Simulation summary

formula	symmetry	system	experimental value	functional	remark	result
PbTiN2	R-3m	-	-	MACE-MPA-0 (machine-learned potential)	-	shear modulus (Hill average) 72.67 GPa; Young's modulus (Hill average) 184.3 GPa; elastic constant C11 279.6 GPa; elastic constant C12 94.13 GPa; elastic constant C13 77.20 GPa; elastic constant C33 173.3 GPa
PtHfS<sub>4</sub>	P2/m	+1.5% biaxial strain in (100), no Poisson relaxation	-	MS2	-	electron effective mass 0.46 m_e
ordered PbZr<sub>0.5</sub>Ti<sub>0.5</sub>O<sub>3</sub>	P4mm	ε<sub>biax</sub> = -0.8% in the (001) plane	-	AM05	-	energy relative to the unstrained cell 0.720 meV/atom; mean in-plane stress, positive in tension -1.045 GPa
ZrNbSi<sub>2</sub>O<sub>8</sub>	I-4m2	ε<sub>biax</sub> = -1.5% in the (110) plane	-	PET-OMAD-S (machine-learned potential)	-	volume 10.6 Å³/atom
Sn5SSe2Te2	Imm2	+1% biaxial strain in the (100) plane	-	DFT (PBEsol)	-	longest distance from S to its first shell of neighbours 3.085 Å; strain normal to the (100) plane -0.778 %
Cu<sub>6</sub>TaTi	Pmm2	-	-	EAM (force field)	doubtful: it relaxed to a cell whose proportions differ from the given one's by over 8%	bulk modulus 122 GPa
alpha-FeBiO<sub>3</sub>	-	ε<sub>biax</sub> = +1.5% in the (0001) plane	unstrained FeBiO3 (R3c): volume 12.47 Å³/atom (295 K, diffraction)	DFT (PBEsol)	-	volume 12.3 Å³/atom
ordered Mn<sub>3</sub>Sn<sub>0.5</sub>Ge<sub>0.5</sub>C	P4/mmm	ε<sub>biax</sub> = -3% in the (001) plane	-	DFT (PBEsol)	-	strain normal to the (001) plane 1.638 %